DFT results

Mg2In6Ga (No. 71)
functional: MACE-MPA-0 (machine-learned potential)
bulk modulus K: 40 GPa

VNbCSn (No. 164)
functional: r²SCAN
electronic DOS in a window of about ±0.4 eV centered on the Fermi energy: 0.585 states/eV per atom

Ra2GeO4 (No. 139), (001) surface, 6.7 Å film
functional: r2SCAN+D3(BJ)
γ_surf: 0.42 J/m²

PtPdTe2Se2 (No. 14), substitutional Cl on the Te site, 1 in 8
functional: HSE06
calculated energy separation between the highest filled and lowest empty states: 0.000 eV

ordered Mg0.75Zn0.25LaSn (No. 12)
functional: PET-OMat-S (machine-learned potential)
bulk modulus K: 50 GPa

BeAg2SnSe4 (No. 82), (100) surface, 14.7 Å film
functional: r²SCAN
remark: doubtful: the k-mesh, or the interpolation on it, may be too coarse
workfunction: 5.52 eV

HfPd2Cu (No. 123), neutral vacancy on the Cu sublattice, 32-atom cell
functional: r²SCAN
electronic DOS in a window of about ±0.4 eV centered on the Fermi energy: 0.310 states/eV per atom

Cs2P3 (No. 69)
functional: AM05
volume per atom: 36.1 A^3/atom
experiment: volume 35.29 Å³/atom (diffraction)